Simulation summary

crystal & space group & system & measured & functional & remark & result \\
\hline
(1 1 0) Ni$_{3}$CoFe surface & Cmcm & 13.8 Å thick layer & - & r²SCAN & - & work function 4.5 eV \\
(1 0 0) CaSbO$_{4}$ surface & P-1 & 15.4 Å thick layer & - & r²SCAN & - & surface energy 1.3 J/m² \\
Zn$_{2}$Pb$_{3}$S$_{5}$ & Cm & - & - & HLE17 & - & theoretical widest gap near the Fermi level 1.787 eV; theoretical gap between filled and empty levels 1.787 eV \\
InSbSTe$_{2}$ & Pm & 2D sheet, 2-layer-thick film & - & MS-PBEl & doubtful & ionization energy 5.3 eV \\
lithium hexafluoroplatinate(IV) & P4$_{2}$/mnm & neutral interstitial hydrogen, 36-atom cell, μ$_{i}$ = μ$_{i}$(pure element) & - & r2SCAN+rVV10 & doubtful: it includes the strain energy of another functional's geometry & formation energy 0.6 eV \\
ordered HfPdCuIn$_{0.5}$Ga$_{0.5}$ & P-4m2 & neutral interstitial nitrogen, supercell of 32 atoms & - & HSE06 & - & density of states within about 0.4 eV of the Fermi level 0.249 states/eV per atom \\
FePdSb4 & P21/c & (010) surface, 9.5 Å film & - & r2SCAN+rVV10 & doubtful: the cells may differ in a second way, such as a distortion that only some of them made, so their differences needn't come from the stated change & surface energy 0.8 J/m² \\
SrScIn & P4/nmm & (100) surface, 9.8 Å film & - & r²SCAN & - & electron affinity 3.0 eV \\
(10-10) AlTa$_{2}$C MAX phase surface & P6$_{3}$/mmc & 5.3 Å thick layer & bulk AlTa2C (211 MAX phase, P63/mmc): band gap 0 eV (a metal, no gap) & r2SCAN+SOC & - & theoretical band gap 0.0 eV \\
PtCu2 & - & (001) film, about 11 Å thick, with Fe for the outermost Cu & - & PBEsol+DMFT & - & largest lasting moment of a d shell in the paramagnet 2.905 μB; largest instantaneous moment of a d shell 2.993 μB \\
ZnCd$_{5}$S$_{4}$Te$_{2}$ & Pmm2 & - & - & HSE06 & - & formation energy -0.7 eV per atom \\
ZnCo$_{2}$Y$_{2}$ & P4/mbm & lithium atom occupying a zinc lattice site, 1 out of 6 & - & r²SCAN & - & lattice constant a 7.003 Å; lattice constant c 3.945 Å; mean distance from the doped site to its 4 nearest neighbours 2.947 Å; change in volume per atom 5.972 % \\
(0 0 1) MoTi$_{3}$C$_{3}$ surface & Cmcm & 4.3 Å thick layer & - & r²SCAN & - & mean distance to the nearest neighbour 2.083 Å; distance between the film's outermost nuclei 2.323 Å; shortest distance between two atoms 2.069 Å \\
(1 0 0) PtLaGe$_{3}$ surface & P2/m & 12.7 Å thick layer & - & HSE06 & - & theoretical band gap 0.0 eV \\
ω-titanium & - & - & Ti (P63/mmc): volume 17.66 Å³/atom (diffraction) & EAM (force field) & - & volume 18 Å³ per atom \\
(0 1 0) eta-Sn$_{4}$Au surface & Ccce & 17.6 Å thick layer & - & r²SCAN & - & mean distance to the nearest neighbour 2.859 Å; distance between the film's outermost nuclei 14.84 Å; shortest distance between two atoms 2.810 Å \\